Calculated properties

## C₇H₁₀N₂O₆ [C2/c, no. 15]
r2SCAN+rVV10 results
atomic volume: 8.1 A^3/atom

## Fe₁₅Mn₂Sm₂ [R3̄m, no. 166]
r2SCAN meta-GGA results
atomic volume: 14.2 A^3/atom

## V₈Nb₃Ti [P3m1, no. 156]
r2SCAN meta-GGA results
atomic volume: 14.9 A^3/atom

## C₃H₆N₁₀O [P2₁/c, no. 14]
r2SCAN+rVV10 results
atomic volume: 9.6 A^3/atom
measured: volume 10.10 Å³/atom (293 K, diffraction)

## MnMg₃Rb₄F₁₂ [Im3̄m, no. 229]
r2SCAN+U results
atomic volume: 13.8 A^3/atom

## PbCdB₂O₆ [R3̄, no. 148]
r2SCAN meta-GGA results
atomic volume: 11.3 A^3/atom

## La2RuCu [Fm-3m]
r2SCAN meta-GGA results
atomic volume: 23.1 A^3/atom

## NiNbB₂ [Pnma, no. 62]
r2SCAN meta-GGA results
atomic volume: 9.6 A^3/atom

## CuBiCsCl₅ [C2/c, no. 15]
r2SCAN+rVV10 results
atomic volume: 30.8 A^3/atom

## Au₃AgPd₆ [P2₁/m, no. 11]
r2SCAN meta-GGA results
atomic volume: 15.9 A^3/atom

## Cr₆MgGe₆ [Amm2, no. 38]
r2SCAN meta-GGA results
atomic volume: 15.4 A^3/atom

## Ba3UVS6 [R-3c]
r2SCAN+rVV10 results
atomic volume: 25.7 A^3/atom